DFT results

Calculations on MnCo5Ga4 (R-3m) with r²SCAN yield an E_f of -0.21 eV/atom.
Calculations on Ti3CSb (Cmcm) (face: (0 1 0), rich: Sb) with r²SCAN yield a surface energy of the most stable (010) termination in the Sb-rich limit of 0.47 J/m² and a (010) work function (most stable termination, Sb-rich limit) of 4.80 eV.
Calculations on LaCu4Al6 (Pbam) with r²SCAN yield a volume of 16.3 Å3/atom.
With a hydrogen-like model (on r2SCAN+rVV10's band mass), we obtain for an interstitial Cu atom (Cu_i) in ZnTe (P6_422) (remark: a hydrogen-like estimate) a defect donor level below the conduction band edge of 0.01 eV and a min(E_T − E_V, E_C − E_T) for the deepest defect level of 0.01 eV.
Calculations on GeTe2 (I-42d) (start: r²SCAN) with GW (G₀W₀@r2SCAN) yield a theoretical E_gap of 0.96 eV. In the lab, GeTe2 (phase not stated) shows an optical gap of 0.84 eV (film, annealed at 60 °C, partly crystallised, Tauc plot).
With HSE06, we obtain for Zn2GeO4 (P4_122) (remark: without LO-TO splitting) a highest optical phonon frequency at Γ of 733 cm^-1. In the lab, Zn2GeO4 (R-3) shows a highest zone-centre phonon of 802 cm⁻¹ (micro-Raman).
Calculations on an interstitial H atom (H_i) in Pd21Pb2P6 (Fm-3m) with OFR2 (remark: in a cell of 29 atoms) yield an interstitial hydrogen binding energy of -0.32 eV and an effective volume of one added hydrogen atom of 3.9 Å3.
With r2SCAN+rVV10, we obtain for ReSb7Te16F48 (P1) a ρ_calc of 4.99 g cm⁻³, an energy relative to competing phases of 59 meV per atom and a cohesive energy of the solid of 3.52 eV/atom.
Calculations on the Ag3Sn3Ge2P6(310) surface (I-43m) with r²SCAN (remark: perhaps lowered by a distortion) yield a γ_surf of 0.78 J/m².
Calculations on Nb on Mo's site in 3R-MoSe2 (R3m) with a hydrogen-like model (on r2SCAN+rVV10's band mass) (remark: a hydrogen-like estimate) yield an E_A − E_V of 0.08 eV and a min(E_T − E_V, E_C − E_T) for the deepest defect level of 0.08 eV.
Calculations on ZrWMoO8 (P3m1) with r2SCAN+D4 yield an E_f of -2.61 eV/atom.
With r²SCAN, we obtain for the (110) surface of Lu2UO6 (Immm) an ionisation energy of 6.60 eV.